Simulation summary

compound & symmetry & case & functional & remark & result & lab value \\
\hline
tetragonal BaTiO₃ & P4mm, no. 99 & - & B3LYP & - & calculated energy band gap 3.54 eV & band gap 3.2 eV (undoped) \\
rhombohedral ordered GaAs₀.₅Sb₀.₅ & R3m, no. 160 & in the unit cell of In₂AsSb & HSE03 & - & calculated energy band gap 0.00 eV & unstrained GaAs0.5Sb0.5 (alloy, F-43m): band gap 0.81 eV \\
trigonal ZnSiN₂ & P3m1, no. 156 & (0001) plane strained biaxially by +2.25% & GLLB-SC & - & calculated energy band gap 1.59 eV & - \\
GaS & - & sheet, +1% uniaxial strain in its plane, at right angles to a shortest lattice vector, other dimensions held & PBE & - & IP 6.24 eV & - \\
Fe2P-type Pt₂Ge & - & +2.25% uniaxial strain parallel to [11̄00] & optB86b-vdW & - & DOS within ~0.2 eV of E_F 0.220 states/eV per atom & - \\
tetragonal YCoGa₅ & P4/mmm, no. 123 & 3 GPa & PBE & - & average volume per atom 16.9 Å³ per atom & - \\
C & - & sheet & TPSS & without LO-TO splitting & highest phonon wavenumber at q = 0 (without LO–TO splitting) 1565 cm-1 & - \\
orthorhombic ordered Hf₀.₅Zr₀.₅WMo & Imm2, no. 44 & ε_biax = +2.25% in the (001) plane, all other strains zero & PBEsol & - & mean nearest-neighbor separation 2.840 Å; shortest Zr nearest-neighbour distance 3.134 Å; maximum first-shell Zr–neighbour separation r_max 3.322 Å & - \\
zinc-blende SnC & F-43m & +1.6% uniaxial strain along [110] & BLYP & - & average volume per atom 18.0 Å³ per atom & - \\
monoclinic ordered Hf₀.₅Ti₀.₅VSi₄ & Cm, no. 8 & - & r2SCAN & - & average volume per atom 14.1 Å³ per atom & - \\
monoclinic CuInW₂O₈ & C2/c, no. 15 & [001]–[010] shear strain: +6.75% & PBE & - & calculated smallest direct gap 0.670 eV & - \\
Li4Ag2CoO4 & P42/nmc & - & PBE+U & - & net spin moment 0.27 μ_B/atom & - \\
orthorhombic TiWN₂ & Pmm2, no. 25 & - & rSCAN & - & average volume per atom 9.8 Å³ per atom & - \\
trigonal Cd₂ZnSeTe₂ & P3m1, no. 156 & - & Stillinger-Weber (force field) & - & lowest q = 0 optical phonon frequency ν_opt (minus sign if imaginary) 47.43 cm-1 & - \\
ilmenite NiTiO₃ & - & +1.2% uniaxial strain parallel to [11̄00] & PBE+U & - & largest single-site spin moment (m_max) 1.745 Bohr magnetons & unstrained NiTiO3 (trigonal, R-3): ordered moment 2.2 μB (for Ni, 4.2 K) \\
TlGaS2 & - & sheet, -1% biaxial strain in its plane & PBEsol & - & lowest q = 0 optical phonon frequency ν_opt (minus sign if imaginary) 47.38 cm-1 & - \\
cubic Y₂Zr₂O₇ & Fd3̄m, no. 227 & (001) plane strained biaxially by -2.4% & PBE0@PBE & - & calculated energy band gap 5.18 eV & - \\
rhombohedral Ga₂Se₂Te & R3m, no. 160 & - & rev-vdW-DF2 & - & average volume per atom 24.2 Å³ per atom & Ga2Se2Te (I41md): volume 28.26 Å³/atom (diffraction) \\
C14 Laves phase TiFe₂ & P6₃/mmc, no. 194 & (0001) plane strained biaxially by -0.8% & RPBE & doubtful & net spin moment 0.95 μ_B/atom & - \\
orthorhombic Cs₂LiVO₄ & Cmc2₁, no. 36 & (001) plane strained biaxially by -2% & PBEsol & - & maximum first-shell Li–neighbour separation r_max 2.037 Å; out-of-plane strain normal to (001) 1.180 % & - \\
tetragonal Sr₂PbO₄ & I4/mmm, no. 139 & 4 GPa & PBE & - & B_0 112 GPa & - \\
TiNb4Ru5 & P4/mmm & +3.6% shear strain between [001] and [100] & LDA & - & DOS within ~0.2 eV of E_F 0.978 states/eV per atom; strain energy 3.966 meV/atom; shear stress τ 2.468 GPa & - \\
GaSc3N4 & Pm & - & PET-OMAD-S (machine-learned potential) & doubtful & average volume per atom 12.6 Å³ per atom & - \\
monoclinic SrGa₂As₂ & P2₁/c, no. 14 & - & PBEsol & - & average volume per atom 23.6 Å³ per atom & - \\
cubic Cs₂NaMnF₆ & Fm3̄m, no. 225 & - & PBEsol & - & average volume per atom 16.3 Å³ per atom & - \\
hexagonal TaWSe₄ & P6̄m2, no. 187 & - & rev-vdW-DF2 & - & DOS within ~0.2 eV of E_F 0.436 states/eV per atom & - \\
orthorhombic Pb₂ScNbO₆ & Amm2, no. 38 & +0.5% uniaxial strain parallel to [100] & PBEsol & - & a-axis lattice constant 8.073 Å; length of lattice vector b 5.785 Å; unit-cell parameter c 5.884 Å; calculated density 7.835 g/cm3; mean nearest-neighbor separation 2.032 Å; shortest Nb nearest-neighbour distance 1.865 Å & - \\
SnS₂ & - & free-standing 2D crystal, in-plane ε_xx = ε_yy = +0.75% & PBEsol & - & electron affinity (EA) 5.24 eV & - \\
cubic TiPtSi & F4̄3m, no. 216 & - & GW (G0W0@PBE) & - & calculated smallest direct gap 2.308 eV & - \\
YAlO3 & I4/mcm & - & LAK & doubtful: it includes the strain energy of another functional's geometry & enthalpy of formation -3.62 eV/atom & YAlO3 (perovskite, Pnma): formation enthalpy -1813.4 kJ/mol (298 K) \\
defect chalcopyrite HgGa2Se4 & I-4 & -0.75% uniaxial strain along [001] & HSE06@PBE & - & calculated energy band gap 1.80 eV & unstrained HgGa2Se4 (I-4): band gap 1.95 eV (single crystal, photoelectric measurements) \\
CuAu-ordered CuInSe₂ & - & +3% [001] uniaxial strain, lateral dimensions fixed & optB88-vdW & - & lowest q = 0 optical phonon frequency ν_opt (minus sign if imaginary) 51.44 cm-1 & - \\